Formula, Symmetry, System, Functional, Remark, Result, expt.
CNTi2, "P-1, #2", "neutral missing Ti atom (next to 4 C and 2 N), 32-atom cell, from the pure elements", r2SCAN, doubtful: it includes the strain energy of another functional's geometry, ΔEf 6.12 eV, -
MoS3Se3W2, -, "substitutional Cl on the S site (site 2 of 3) in a sheet, 1 in 9", PBEsol, -, unit-cell parameter a 3.217 Å; b lattice parameter 16.62 Å; thickness t measured between outermost atomic centres 3.435 Å; ⟨d⟩ from the doped site to its 3 NNs 2.524 Å; per-atom area change ΔA/A0 0.173 %, -
As2In3Sb, "Imm2, #44", "(1 0 0) facet, 6.7 Å film", PBE, -, E_surf 0.43 J m⁻², -
TaTe4, "P4/mcc, #124", -, PBE, -, formation energy per atom -0.25 eV atom⁻¹, -
AlAsInP, "P3m1, #156", "(11-20) facet, 8.2 Å film", HSE06@PBE, -, CBM depth below vacuum 3.56 eV, -
hexagonal Si2Y, -, "(11-20) facet, 4.1 Å film", PBEsol, -, nearest-neighbor distance averaged over all atoms 2.618 Å; vertical distance between the film's topmost and bottommost nuclei 2.167 Å; minimum nearest-neighbour distance 2.419 Å, -
SiSr2, "Pnma, #62", -, SevenNet-l3i5 (machine-learned potential), -, cell volume per atom 33.8 Å^3/atom, volume = 33.35 Å³/atom (diffraction)
wurtzite SeZn, -, "neutral missing Se atom, under +2% of biaxial strain in the (0001) plane, 36-atom cell", PBE, -, mean outward relaxation of the nearest neighbours around the defect -0.076 Å; largest host-atom relaxation distance 0.835 Å, -
ClRe3Se4, "P-1, #2", -, PBE+D3(BJ), -, unit-cell parameter a 6.573 Å; b lattice parameter 6.617 Å; c lattice constant 8.786 Å; density ρ 8.659 g/cm³; nearest-neighbor distance averaged over all atoms 2.480 Å; average interlayer distance d 8.040 Å, -
cubic CdS, "F-43m, #216", "(1 1 0) facet, 12.6 Å film", MACE-MPA-0 (machine-learned potential), -, E_surf 0.32 J m⁻², -
NiSi2, Fm-3m, -, vdW-DF2, -, calculated E_gap 0.00 eV, -
CsGaSTe, "Cc, #9", -, PET-OMat-S+D3(BJ) (machine-learned potential), -, formation energy per atom -0.92 eV atom⁻¹, -
rock-salt CrN, "Fm-3m, #225", "substitutional Zr on the Cr site, 1 in 16", PBEsol, not the ground state, substitution energy E_sub -2.66 eV, -
beta-N4Si3, "P6_3/m, #176", "substitutional C on the N site (site 1 of 2), 1 in 24", PBEsol, -, unit-cell parameter a 7.671 Å; c lattice constant 2.906 Å; ⟨d⟩ from the doped site to its 3 NNs 1.810 Å; volume change per atom 0.947 %, -
CN3Ti4, "C2/m, #12", "(0 1 0) facet, 7.5 Å film", SevenNet-0 (machine-learned potential), -, E_surf 2.75 J m⁻², -
AsIn2N, "Pmn2_1, #31", "(1 0 0) facet, 3.9 Å film", PBEsol, -, CBM depth below vacuum 3.31 eV, -
Sc9Al9S2N16, P3, close pair, HSE06, -, calculated largest gap near EF 2.043 eV; calculated gap between the highest occupied and lowest unoccupied levels 1.157 eV, -
Br2CrGaS2, "Pmm2, #25", "two-dimensional structure, 2 layers", r2SCAN, -, largest local spin magnetic moment μ_spin 2.794 μ_B, -
SnPbSe2, P4/mmm, -, PBE, -, cell volume per atom 28.9 Å^3/atom, -
LaTh3Zn2, Fmm2, "(110) surface, 7.3 Å film", r2SCAN+SOC, -, E_vac − EF 3.12 eV, -
HfSe4Te2TiZr, "Cm, #8", -, PET-OMat-S (machine-learned potential), doubtful: it includes the strain energy of another functional's geometry, formation energy per atom -1.10 eV atom⁻¹, -
L12 Ag3Au, "Pm-3m, #221", -, PBE, -, DOS within ~0.2 eV of EF 0.275 states/eV per atom, -
Fe, "Fm-3m, #225", "(1 1 1) facet, 15.7 Å film", PBE, doubtful, E_surf 2.73 J m⁻², "Fe (δ, Im-3m): mean surface energy = 2.22 J/m² (high temperature, near melting point)"
PtS2, "P-3m1, #164", "two-dimensional structure, 5 layers", LDA, -, CBM depth below vacuum 5.22 eV, -